Computed values

crystal & space group & system & functional & volume per atom [Å^3/atom] & measured \\
\hline
MoPb2 & P6222 & - & optB88-vdW & 23 & - \\
NbPtSi & #216 & at 16 GPa & SevenNet-0 (machine-learned potential) & 17 & NbPtSi (Pnma) at ambient pressure: volume 15.00 Å³/atom (diffraction) \\
cubic cesium germanium iodide & #221 & - & PET-OMAD-S (machine-learned potential) & 40 & CsGeI3 (R3m): volume 42.79 Å³/atom (293 K, diffraction) \\
W4GaAlC2 & #187 & -1% [0001] uniaxial strain & CHGNet 0.3.0 (machine-learned potential) & 13 & - \\
NaBiTiSnO6 & R3 & -2% uniaxial strain along [11-20] & PBEsol & 12 & - \\
willemite-II Si3N4 & I-43d & - & PET-OMat-S (machine-learned potential) & 10 & Si3N4 (P63/m): volume 10.40 Å³/atom (295 K, diffraction) \\
MgZnO2 & Cm & Cm order with 44% unlike pairs & RPBE & 13 & - \\
Mo3TiSe8 & #25 & - & LDA & 20 & - \\
ordered ZnS0.625Se0.375 & #156 & (0001) in-plane biaxial strain of -2% & PET-MAD-S 1.6 (machine-learned potential) & 20 & - \\
ordered Mg0.75Zn0.25O & #221 & +1.2% [111] uniaxial strain & PBEsol & 10 & - \\
cubic strontium titanate & - & - & LDA & 12 & volume 11.91 Å³/atom (diffraction) \\
LuTiSO6 & #149 & - & PBE & 11 & - \\